Computed values

Task: estimate the r2SCAN result for the Si$_\text{B}$ defect in B$_{2}$PN in #115 (x_Si = 25%).
Answer: unit-cell edge length c 4.114 Å, mean dopant–neighbour distance over the 4 closest atoms 2.041 Å and change in average atomic volume 12.24 %

Task: estimate the rev-vdW-DF2 result for Bi substituting for Se (site 6 of 7) in Pt5S3Se7 in P3m1 (1 in 21) (remark: doubtful).
Answer: unit-cell edge length c 24.86 Å

Q: What does PBE give for the Zr$_\text{Hf}$ defect (site 2 of 4) in Hf$_{4}$N$_{3}$ in #160 (x_Zr = 25%) (remark: doubtful)?
A: The unit-cell edge length c is 31.84 Å.

Q: What does r2SCAN give for the Au$_\text{Zn}$ defect (site 5 of 6) in HgZn$_{3}$S$_{4}$ in #156 (x_Au = 16.7%) (remark: doubtful)?
A: The unit-cell edge length c is 25.98 Å and the mean dopant–neighbour distance over the 4 closest atoms is 2.429 Å.

Task: estimate the PBE+D3(BJ) result for the P$_\text{S}$ defect (site 1 of 2) in GeSSe in #156 (x_P = 25%).
Answer: unit-cell edge length c 11.16 Å, mean dopant–neighbour distance over the 3 closest atoms 2.409 Å and change in average atomic volume -0.583 %

Q: What does rev-vdW-DF2 give for Sn substituting for Pb in α-PbO in P4/nmm (1 in 16) (remark: doubtful)?
A: The unit-cell edge length c is 5.030 Å.

Task: estimate the PBE+D3(BJ) result for CdCl2 in P-3m1 (remark: doubtful).
Answer: unit-cell edge length c 5.834 Å

Q: What does PBEsol give for SrGa4 in I4/mmm (remark: doubtful)?
A: The unit-cell edge length c is 10.61 Å.
In experiments on it, a = 4.44, c = 10.75 Å (diffraction).